Calculated properties

Calculations on VS2H in R3m with CHGNet 0.3.0+D3(BJ) (machine-learned potential) (remark: doubtful: it relaxed to a cell whose proportions differ from the given one's by over 8%) yield a volume per atom of 12.3 Å^3/atom.
With PET-MAD-S 1.6+D3(BJ) (machine-learned potential), we obtain for BeF6GeKNa in R3 a ΔEf of -2.92 eV per atom.
With r2SCAN, we obtain for β-W ([111] axis strained uniaxially by -1%) a volume per atom of 16.1 Å^3/atom. As measured, unstrained W (Pm-3n) has a volume of 16.42 Å³/atom (diffraction).
Calculations on Ca3PbH2 in Cmcm with r2SCAN+SOC yield a ΔEf of -0.73 eV per atom.
Calculations on Ni2PdPt2Ru in I4mm with PET-OMat-S (machine-learned potential) yield a S-wave velocity of the polycrystalline material of 2.459 km s⁻¹ and a Debye temperature from elastic constants of 342.8 K.
Calculations on O2SbTi3 in P-3m1 (under an applied pressure of 12 GPa) with HISS yield a volume per atom of 11.8 Å^3/atom.
Calculations on C3I3N3 in R-3c with rVV10 yield a lowest zone-center optical phonon frequency (negative if imaginary) of 16.69 cm^-1.
Calculations on AgNi2Pt2Ru3 in I4mm with r2SCAN yield a ΔEf of 0.25 eV per atom.
Calculations on Zr2CoNi in Amm2 (-3% uniaxial strain along [001], other dimensions held) with vdW-DF-C09 yield a calculated bandgap of 0.00 eV.
With GAM, we obtain for K2NiO4Pb in P2/m (AFM, alternating (001) planes) a total magnetic moment per atom of 0.00 μB/atom.
Calculations on AlAu4Zn2 in I4/mmm (+2.4% biaxial strain parallel to (001)) with AM05 (remark: doubtful: it relaxed to a cell whose proportions differ from the given one's by over 8%) yield an electronic DOS in a window of about ±0.2 eV centered on the Fermi energy of 0.308 states/eV per atom, an energy difference ΔE with respect to the unstrained lattice of 5.723 meV/atom and an average in-plane stress (σxx + σyy)/2 (tensile > 0) of 2.333 GPa.
Calculations on InSSbSe2 in P3m1 ([11-20] axis strained uniaxially by +0.5%) with LDA yield an electron band mass of 0.18 m₀.
With r2SCAN, we obtain for CoScTa in P4/nbm a ΔEf of -0.10 eV per atom.
Calculations on CdGeO6Te in P-31m (-1.5% biaxial strain in (0001), no Poisson relaxation) with rev-vdW-DF2 yield an electronic DOS in a window of about ±0.4 eV centered on the Fermi energy of 0.579 states/eV per atom, an energy difference ΔE with respect to the unstrained lattice of 6.638 meV/atom and an average in-plane stress (σxx + σyy)/2 (tensile > 0) of -5.279 GPa.
Calculations on PdPtSi2 in P2_1/m (+3.6% biaxial strain in (010), no Poisson relaxation) with r2SCAN (remark: doubtful) yield an energy difference ΔE with respect to the unstrained lattice of 42.45 meV/atom.
With PBEsol, we obtain for FeHf2Mn3 in R-3m a spin polarisation near the Fermi level of 8.34 % and a largest local spin magnetic moment μ_spin of 1.513 μ_B.